Compound & Symmetry & System & Functional & Remark & Result & measured \\
\hline
tetragonal In$_3$Ga$_2$As$_5$ & I$\bar{4}$m2 & - & DFT (r2SCAN) & - & ρ 5.458 g/cm³; average nearest-neighbor distance 2.544 angstrom; cell length a 4.189 angstrom; cell length c 29.77 angstrom; As-site bond length averaged over the 4 nearest neighbours 2.571 angstrom & - \\
InGaSb2 & P-4m2 & 3 + 3 superlattice & DFT (r2SCAN) & - & ρ 5.565 g/cm³; average nearest-neighbor distance 2.737 angstrom; cell length a 4.490 angstrom; cell length c 19.01 angstrom; average distance between In and its 4 nearest neighbours 2.810 angstrom; average distance between Ga and its 4 nearest neighbours 2.688 angstrom & - \\
trigonal CdHg$_3$Zn$_4$Te$_8$ & P3m1 & - & DFT (r2SCAN) & - & ρ 6.492 g/cm³; average nearest-neighbor distance 2.713 angstrom; cell length a 4.476 angstrom; cell length c 29.44 angstrom; Te-site bond length averaged over the 4 nearest neighbours 2.750 angstrom & - \\
TiNH & F-43m & - & DFT (r2SCAN) & - & ρ 4.119 g/cm³; average nearest-neighbor distance 2.019 angstrom; cell length a 4.663 angstrom; Ti-site bond length averaged over the 8 nearest neighbours 2.019 angstrom & - \\
orthorhombic GaAl$_5$P$_3$Bi$_3$ & Pmm2 & - & DFT (r2SCAN) & - & ρ 5.008 g/cm³; average nearest-neighbor distance 2.482 angstrom; cell length a 4.161 angstrom; length of lattice vector b 12.68 angstrom; cell length c 5.810 angstrom; Bi-site bond length averaged over the 4 nearest neighbours 2.693 angstrom & - \\
orthorhombic Ni$_4$ZnCuAl$_2$ & Cmmm & - & DFT (PBEsol) & - & ρ 7.611 g/cm³; average nearest-neighbor distance 2.479 angstrom; cell length a 5.282 angstrom; length of lattice vector b 6.534 angstrom; cell length c 5.281 angstrom; Ni-site bond length averaged over the 12 nearest neighbours 2.534 angstrom & - \\
monoclinic HgPbSn$_2$Te$_4$ & P2/m & - & DFT (r2SCAN) & - & ρ 7.520 g/cm³; average nearest-neighbor distance 3.139 angstrom; cell length a 7.790 angstrom; length of lattice vector b 4.470 angstrom; cell length c 7.817 angstrom; β angle of the conventional unit cell 110.4 ° & - \\
B2 RuAl & - & -1.5% biaxial strain in the (110) plane & DFT (r2SCAN) & - & ρ 8.178 g/cm³; average nearest-neighbor distance 2.544 angstrom; shortest Ru–neighbor distance in the first coordination shell 2.544 angstrom; longest Ru–neighbour distance in the first coordination sphere 2.588 angstrom; lattice strain perpendicular to the (110) planes 1.087 % & unstrained RuAl (CsCl type (B2), Pm-3m): density = 7.87 g/cm³ (theoretical density) \\
rhombohedral KRhSSe & R3m & - & DFT (r2SCAN) & - & ρ 4.856 g/cm³; average nearest-neighbor distance 2.635 angstrom; cell length a 3.748 angstrom; cell length c 21.33 angstrom; K-site bond length averaged over the 7 nearest neighbours 3.232 angstrom & - \\
orthorhombic Cd$_3$Pd$_3$Zn$_2$ & Immm & - & DFT (r2SCAN) & - & ρ 10.04 g/cm³; average nearest-neighbor distance 2.724 angstrom; cell length a 3.755 angstrom; length of lattice vector b 4.147 angstrom; cell length c 16.72 angstrom; average distance between Cd and its 12 nearest neighbours 2.872 angstrom & - \\
tetragonal SrYCd$_4$ & I$\bar{4}$m2 & - & DFT (r2SCAN) & doubtful: two programs disagree under PBEsol & ρ 6.132 g/cm³ & - \\
NbRuPtAl & I-4m2 & - & DFT (r2SCAN) & - & ρ 11.42 g/cm³; average nearest-neighbor distance 2.737 angstrom; cell length a 4.057 angstrom; cell length c 7.351 angstrom; Pt-site bond length averaged over the 12 nearest neighbours 2.781 angstrom & - \\
V6PtCd & Pm-3 & - & DFT (r2SCAN) & - & ρ 8.977 g/cm³; average nearest-neighbor distance 2.428 angstrom; cell length a 4.841 angstrom; Cd-site bond length averaged over the 12 nearest neighbours 2.725 angstrom & - \\
LaLuS2 & P4/mmm & - & DFT (r2SCAN) & - & ρ 6.935 g/cm³; average nearest-neighbor distance 2.823 angstrom; cell length a 4.004 angstrom; cell length c 5.646 angstrom; Lu-site bond length averaged over the 6 nearest neighbours 2.828 angstrom & - \\
trigonal BaMgS$_2$O$_8$ & P$\bar{3}$m1 & - & hybrid DFT (HSE06) & - & ρ 3.462 g/cm³; average nearest-neighbor distance 1.628 angstrom; cell length a 5.143 angstrom; cell length c 7.408 angstrom; Ba-site bond length averaged over the 6 nearest neighbours 2.878 angstrom & - \\
trigonal Ti$_6$C & P$\bar{3}$1m & - & DFT (r2SCAN) & - & ρ 4.487 g/cm³; average nearest-neighbor distance 2.104 angstrom; cell length a 5.148 angstrom; cell length c 4.823 angstrom; C-site bond length averaged over the 6 nearest neighbours 2.104 angstrom & - \\
orthorhombic Ga$_5$As$_2$Sb$_3$ & Imm2 & - & DFT (r2SCAN) & - & ρ 5.457 g/cm³; average nearest-neighbor distance 2.522 angstrom; cell length a 4.209 angstrom; length of lattice vector b 21.01 angstrom; cell length c 5.944 angstrom; Ga-site bond length averaged over the 4 nearest neighbours 2.577 angstrom & - \\
trigonal Mg$_6$Au$_2$Pd & P$\bar{3}$m1 & - & DFT (r2SCAN) & - & ρ 6.558 g/cm³; average nearest-neighbor distance 2.713 angstrom; cell length a 4.674 angstrom; cell length c 8.647 angstrom; Au-site bond length averaged over the 14 nearest neighbours 3.051 angstrom & - \\
monoclinic Mg$_2$PbSeS$_2$ & C2/m & - & hybrid DFT (HSE06) & - & ρ 5.166 g/cm³; average nearest-neighbor distance 2.695 angstrom; cell length a 20.68 angstrom; length of lattice vector b 3.887 angstrom; cell length c 6.752 angstrom; β angle of the conventional unit cell 109.1 ° & - \\
tetragonal CdHgSe$_2$ & P$\bar{4}$m2 & - & DFT (r2SCAN) & - & ρ 6.675 g/cm³; average nearest-neighbor distance 2.664 angstrom; average distance between Cd and its 4 nearest neighbours 2.659 angstrom; average distance between Hg and its 4 nearest neighbours 2.681 angstrom & - \\
B2 IrAl & Pm$\bar{3}$m & -0.75% uniaxial strain along [001] & DFT (r2SCAN) & - & ρ 13.62 g/cm³; average nearest-neighbor distance 2.590 angstrom; shortest Ir–neighbor distance in the first coordination shell 2.590 angstrom; longest Ir–neighbour distance in the first coordination sphere 2.590 angstrom; strain averaged over the two transverse directions 0.229 % & unstrained IrAl (Pm-3m): density = 13.709 g/cm³ (X-ray) \\
1:2 ordered perovskite Ba$_3$CaTa$_2$O$_9$ & - & - & hybrid DFT (HSE06) & - & ρ 7.229 g/cm³; average nearest-neighbor distance 2.177 angstrom; cell length a 5.901 angstrom; cell length c 7.297 angstrom; Ca-site bond length averaged over the 6 nearest neighbours 2.271 angstrom & a = 5.903, c = 7.274 Å (powder, time-of-flight neutron diffraction) \\
PdSb₂Zn & P-3m1 & - & DFT (r2SCAN) & - & ρ 8.000 g/cm³; average nearest-neighbor distance 2.693 angstrom; cell length a 4.374 angstrom; cell length c 5.203 angstrom; Zn-site bond length averaged over the 8 nearest neighbours 2.827 angstrom & - \\
tetragonal BaSrIn$_2$ & P4/mmm & - & DFT (r2SCAN) & - & ρ 5.228 g/cm³; average nearest-neighbor distance 3.536 angstrom; cell length a 4.208 angstrom; cell length c 8.154 angstrom; In-site bond length averaged over the 14 nearest neighbours 3.850 angstrom & - \\
rhombohedral SrPbSSe & R3m & - & DFT (PBEsol) & - & ρ 6.054 g/cm³; average nearest-neighbor distance 3.000 angstrom; cell length a 4.280 angstrom; cell length c 21.05 angstrom; Sr-site bond length averaged over the 6 nearest neighbours 3.027 angstrom & - \\
Li2PtSn & F-43m & - & DFT (r2SCAN) & - & ρ 8.684 g/cm³; average nearest-neighbor distance 2.730 angstrom; cell length a 6.305 angstrom; Pt-site bond length averaged over the 8 nearest neighbours 2.730 angstrom & - \\
tetragonal LaMgAg & I4/mmm & - & DFT (r2SCAN) & - & ρ 5.704 g/cm³; average nearest-neighbor distance 2.922 angstrom; cell length a 4.599 angstrom; cell length c 14.92 angstrom; La-site bond length averaged over the 9 nearest neighbours 3.445 angstrom & - \\
tetragonal Cu$_2$MgI$_4$ & I$\bar{4}$2m & - & DFT (PBEsol) & - & ρ 5.024 g/cm³; average nearest-neighbor distance 2.608 angstrom; cell length a 6.015 angstrom; cell length c 12.04 angstrom; Mg-site bond length averaged over the 4 nearest neighbours 2.741 angstrom & - \\
cubic CaIn$_2$Se$_4$ & Fd$\bar{3}$m & - & DFT (r2SCAN) & - & ρ 4.866 g/cm³; average nearest-neighbor distance 2.783 angstrom; cell length a 11.69 angstrom; Ca-site bond length averaged over the 4 nearest neighbours 2.791 angstrom & - \\
rhombohedral Ru$_2$CO & R3m & - & DFT (r2SCAN) & - & ρ 9.003 g/cm³; average nearest-neighbor distance 2.082 angstrom; cell length a 3.136 angstrom; cell length c 14.95 angstrom; Ru-site bond length averaged over the 6 nearest neighbours 2.216 angstrom & - \\
ZnAl2SnAs4 & I-42m & - & DFT (r2SCAN) & - & ρ 4.645 g/cm³; average nearest-neighbor distance 2.479 angstrom; cell length a 5.772 angstrom; cell length c 11.54 angstrom; Al-site bond length averaged over the 4 nearest neighbours 2.468 angstrom & - \\
TlFeB2O6 & R-3 & - & hybrid DFT (HSE06) & not the ground state & ρ 6.192 g/cm³; average nearest-neighbor distance 1.527 angstrom; cell length a 4.787 angstrom; cell length c 15.32 angstrom; Tl-site bond length averaged over the 6 nearest neighbours 2.264 angstrom & - \\